First-principles data

crystal; space group; system; experiment; functional; V/N [Å^3/atom]
molybdenum monoarsenide; P6₃/mmc; -; -; DFT (PBE); 16.4
nickeline (nickel monoarsenide); -; under uniaxial strain of +2.25% in the [112̄0] direction; unstrained NiAs (P63/mmc): volume 14.07 Å³/atom (diffraction); DFT (LDA); 13.6
Bi2 Ga1 In1 Se6; P6̄m2; -; -; MACE-MPA-0 (machine-learned potential); 29.3
Fe1 Mn1 Ni1 O4; Imma; under uniaxial strain of +1.6% in the [100] direction; -; MACE-MPA-0 (machine-learned potential); 11.1